Calculated properties

tetragonal Mg2HgSeTe2 in I-4m2 / DFT (PBEsol) / formation energy per atom: -0.70 eV/atom
rhombohedral Sn3PtS8 in R-3m / PET-MAD-S 1.6 (machine-learned potential) / bulk modulus B: 47 GPa
cubic Mn in I-43m / DFT-LDA / net magnetization: 0.29 Bohr magnetons per atom
monoclinic IrPt5GeSi5 in Pm / PET-OMat-S (machine-learned potential) (remark: without LO-TO splitting) / highest phonon wavenumber at q = 0 (without LO–TO splitting): 409 cm^-1
ZrTa7Si8 in Pmmm / MACE-MPA-0 (machine-learned potential) / lowest optical phonon frequency at Γ (imaginary shown as negative): -76.97 cm^-1
cubic NbP in Fm-3m / DFT-LDA / density of states within about 0.2 eV of the Fermi energy: 0.715 states/eV per atom / Fermi velocity averaged over the Fermi surface: 6.819 10⁵ m/s / total-energy difference E − E_I41md: 409.9 meV atom⁻¹
tetragonal ordered Na0.4Li0.6F in I4/mmm, (001) in-plane biaxial strain of +3% / r2SCAN meta-GGA / theoretical minimum direct band gap: 7.547 eV
hexagonal MgAu2Al in P6_3/mmc, -3% strain along [0001], no Poisson relaxation / DFT (PBE) / average nearest-neighbor distance: 2.696 Å / min. Au–1NN distance: 2.649 Å / first-shell Au bond distance (max.): 2.932 Å
trigonal Ga4Te2SeS in P3m1, (0001) in-plane biaxial strain of +1.2% / PBEsol0 (remark: doubtful: the step to a band edge, which was taken from another method's bands, may not hold here) / theoretical minimum direct band gap: 1.141 eV
PdNi3Si4 in Pm / DFT (PBEsol) (remark: doubtful: it includes the strain energy of another functional's geometry) / formation energy per atom: -0.56 eV/atom
triclinic Ca2MgH4Bi2O10 in P-1 / MACE-MPA-0 (machine-learned potential) / formation energy per atom: -1.71 eV/atom
orthorhombic Rb2S3 in Cmc2_1, (100) in-plane biaxial strain of +0.5% / DFT-LDA (remark: doubtful: the differences between the cells may be largely numerical noise or rounding) / electron effective mass: 0.63 mₑ
trigonal Ag3TaSb2O9 in P-3m1 / r2SCAN meta-GGA / theoretical band gap: 1.95 eV
BiTeI, two-dimensional crystal, -1% in-plane biaxial strain / DFT (PBEsol) / strain energy E_s: 1.450 meV atom⁻¹ / avg. in-plane σ_2D (tension > 0): -0.382 N/m
MgHgZnS3 in P3m1, -1.6% biaxial strain in the (0001) plane / DFT-LDA / V/N: 21.2 Å³/atom
rhombohedral ScBi2RuO6 in R3 / SevenNet-l3i5 (machine-learned potential) / bulk modulus B: 116 GPa
tetragonal NaReS4 in I4_1/amd / PET-MAD-S 1.6 (machine-learned potential) / formation energy per atom: -0.49 eV/atom
Te-I, (11-20) in-plane biaxial strain of -1.5% / PBE+D3(BJ) / theoretical band gap: 0.00 eV; vs measured: unstrained Te (P3121): band gap 0.33 eV
In3O4 in Fd-3m / DFT (PBE) / V/N: 14.8 Å³/atom
monoclinic SnGeSiO6 in P2 / MACE-MPA-0 (machine-learned potential) / lowest optical phonon frequency at Γ (imaginary shown as negative): -97.54 cm^-1
C in Fmmm, +2% uniaxial strain along [100] / rev-vdW-DF2 / theoretical band gap: 0.00 eV; vs measured: unstrained C (phase not stated): band gap 5.4 eV
trigonal GeC in P3m1 / GFN1-xTB (tight binding) / lowest optical phonon frequency at Γ (imaginary shown as negative): 87.41 cm^-1
orthorhombic ordered CdSe0.25Te0.75 in Pmm2 / PET-OMAD-S+D3(BJ) (machine-learned potential) / formation energy per atom: -0.32 eV/atom
trigonal ScYAlN3 in P3m1 / DFT (PBE) / reciprocal of the direction-averaged inverse hole effective mass: 0.433 mₑ
Nb2AlC MAX phase in P63/mmc, -1.5% biaxial strain in the (0001) plane / PET-OMat-S (machine-learned potential) / strain energy E_s: 4.999 meV atom⁻¹ / average in-plane normal stress (+ tensile, − compressive): -3.801 GPa
hexagonal LiMgSn in P6_3/mmc / DFT (PBEsol) / formation energy per atom: -0.27 eV/atom
BaSrHf2O6 in Fm-3m / MACE-MPA-0 (machine-learned potential) / isotropic shear modulus μ (Hill approximation): 98.66 GPa / Hill Young's modulus E_H: 246.1 GPa / single-crystal elastic constant C11: 316.9 GPa / single-crystal elastic constant C12: 84.76 GPa / single-crystal elastic constant C44: 88.50 GPa / Poisson's ratio (Hill): 0.247
cubic ZnTe in F-43m / DFT-LDA / bulk modulus B: 56 GPa; vs measured: bulk modulus 51 GPa (cubic ZnS type, mean cation polyhedral modulus, equals crystal's by symmetry)
orthorhombic LuNiAl4 in Cmcm / DFT (PBE) / a-axis length: 4.027 Å / b-axis lattice constant: 15.15 Å / cell parameter along the c axis: 6.638 Å
HfZrO4 in P-4m2, +4.5% biaxial strain in the (001) plane / revPBE / V/N: 12.6 Å³/atom
rhombohedral Sc2SeTe2 in R-3m / DFT-LDA / single-crystal elastic constant C33: 65.77 GPa / single-crystal elastic constant C44: 22.42 GPa / Poisson's ratio (Hill): 0.222
tetragonal La2Cu2Mg in P4/mbm / MACE-MPA-0 (machine-learned potential) / V/N: 24.6 Å³/atom; vs measured: volume 24.86 Å³/atom (diffraction)